1. Cu4NpO5 [I4/m]: ωB97X largest local spin magnetic moment μ_spin 1.619 Bohr magnetons
2. ilmenite NiTiO3 [R-3, No. 148], under uniaxial strain of +2% in the [0001] direction: PBEsol+U largest local spin magnetic moment μ_spin 1.755 Bohr magnetons [experimental value: unstrained NiTiO3 (R-3): ordered moment = 2.25 μB (for Ni)]
3. CsMnCl3 [Pm-3m], -1.5% biaxial strain in the (001) plane: DFT-LDA largest local spin magnetic moment μ_spin 4.381 Bohr magnetons
4. MnGeO2 [Cmc2_1, No. 36], (010) plane strained biaxially by +2%, remaining dimensions unchanged: rev-vdW-DF2 largest local spin magnetic moment μ_spin 4.138 Bohr magnetons, strain energy 3.156 meV atom⁻¹, mean biaxial stress (tension positive) 2.092 GPa
5. MgMn2Cl6 [C2/m, No. 12]: CAM-B3LYP (remark: not the ground state) largest local spin magnetic moment μ_spin 4.562 Bohr magnetons
6. CsRbMgCrH6 [P3m1, No. 156], AFM, alternating (0001) planes: r2SCAN meta-GGA largest local spin magnetic moment μ_spin 1.594 Bohr magnetons, E − E(FM start) -2.50 meV per Cr atom
7. C10H6Br2CuI4N2 [P-1, No. 2]: PBEsol+D3(BJ) largest local spin magnetic moment μ_spin 0.445 Bohr magnetons
8. Pu2O3 [P-3m1, No. 164], under uniaxial strain of +2.4% in the [11-20] direction: GGA-PBEsol largest local spin magnetic moment μ_spin 4.185 Bohr magnetons, strain energy 2.723 meV atom⁻¹, σ_uniaxial (tensile > 0) 2.571 GPa [experimental value: unstrained Pu2O3 (β, hexagonal La2O3 type, P-3m1): ordered moment = 0.85 μB (for Pu)]
9. GdAgOSe [P4/nmm, No. 129], (001) in-plane biaxial strain of +1.5%: HSE06 hybrid DFT largest local spin magnetic moment μ_spin 6.849 Bohr magnetons
10. Zn2VSe4 [I-4]: PBEsol+SOC largest local spin magnetic moment μ_spin 1.093 Bohr magnetons, largest absolute orbital contribution to an atom's magnetic moment 0.016 Bohr magnetons
11. HMnOBr [Pmc2_1, No. 26], at the lattice parameters of HMnOCl: HSE06 hybrid DFT largest local spin magnetic moment μ_spin 4.563 Bohr magnetons
12. HfTiVS6 [P3m1, No. 156]: r2SCAN+D3(BJ) largest local spin magnetic moment μ_spin 1.264 Bohr magnetons